CdHgSe2 in No. 115
functional: SevenNet-l3i5+D3(BJ) (machine-learned potential)
lowest optical phonon at the zone centre (negative if imaginary): 23.38 cm⁻¹

GeSeSnTe in No. 31, ε_biax = +3% in the (010) plane
functional: vdW-DF-C09
theoretical smallest direct gap: 0.611 eV

S3SeTiW in No. 156
functional: GFN1-xTB (tight binding)
elastic constant C33: 91.47 GPa
elastic constant C44: 3.45 GPa

distrontium copper trioxide (Sr2CuO3) in No. 71, +1.5% uniaxial deformation along [010]
functional: r²SCAN
lattice constant a: 3.506 Å
lattice constant b: 3.991 Å
lattice constant c: 12.57 Å
density: 5.415 g/cm³
mean distance to the nearest neighbour: 2.135 Å
shortest distance from Cu to its first shell of neighbours: 1.935 Å
expt.: Sr2CuO3 (orthorhombic, linear Cu-O chains, Immm): a = 12.709, b = 3.914, c = 3.499 Å (powder X-ray diffraction, on the paper's own axes)

BaNiSnTe4 in I-4
functional: GGA-PBE
energy of formation: -0.5 eV/atom

Ba2Sb in No. 139, [110], [001] shear strain component = +1.8%
functional: GGA-PBE
density of states within about 0.2 eV of the Fermi level: 0.606 states/eV per atom
energy relative to the unstrained cell: 0.504 meV/atom
shear stress: 0.207 GPa

As2GaIn3P2 in No. 25
functional: PET-OMAD-S (machine-learned potential)
energy of formation: -0.2 eV/atom

Al8N3P2Sb3 in No. 156
functional: r²SCAN
volume: 18 Å³/atom

spinel dimagnesium silicate, -0.8% uniaxial deformation along [110]
functional: MACE-MPA-0+D3(BJ) (machine-learned potential)
volume: 9 Å³/atom
expt.: unstrained Mg2SiO4 (Fd-3m): volume = 9.36 Å³/atom (diffraction)

ZnSi2O5 in Cmcm
functional: HSE06@PBE
theoretical band gap: 5.6 eV

zirconium(I) chloride (ZrCl) in No. 166
functional: PBE+D3(BJ)
lattice constant a: 3.403 Å
lattice constant c: 26.54 Å
density: 4.743 g/cm³
mean distance to the nearest neighbour: 2.624 Å
shortest distance from Zr to another atom: 2.624 Å
expt.: a = 3.41, c = 26.66 Å (ZrCl type)

Hf2Si4TaTi in No. 25
functional: MACE-MPA-0 (machine-learned potential)
energy of formation: -0.4 eV/atom